* Ag2H2PCl (space group Amm2), 3 GPa: PBE+D3(BJ) cell length a 3.490 Å, cell length b 4.122 Å, unit-cell parameter c 11.30 Å, mass density 5.806 g/cm^3, mean nearest-neighbor separation 1.929 Å, minimum distance from Ag to its nearest neighbors 2.067 Å
* IrCo (space group R-3m), +2.4% uniaxial strain along [0001]: DFT-PBEsol cell length a 2.623 Å, unit-cell parameter c 12.76 Å, mass density 16.46 g/cm^3, mean nearest-neighbor separation 2.610 Å, minimum distance from Ir to its nearest neighbors 2.610 Å, longest Ir–neighbour distance in the first coordination sphere 2.623 Å
* Mg2ZnO3 (space group P-3m1), +1% biaxial strain in the (11-20) plane: DFT-PBEsol cell length a 3.015 Å, unit-cell parameter c 7.381 Å, mass density 4.666 g/cm^3, mean nearest-neighbor separation 2.112 Å, minimum distance from Mg to its nearest neighbors 2.103 Å, longest Mg–neighbour distance in the first coordination sphere 2.135 Å
* K3B2Nb3O12 (space group P31m), +2.4% biaxial strain parallel to (0001): DFT-PBEsol cell length a 9.016 Å, unit-cell parameter c 3.858 Å, mass density 3.727 g/cm^3, mean nearest-neighbor separation 1.862 Å, minimum distance from K to its nearest neighbors 2.864 Å, longest K–neighbour distance in the first coordination sphere 3.347 Å [expt.: unstrained K3B2Nb3O12 (P31m): a = 8.753, c = 3.966 Å (diffraction)]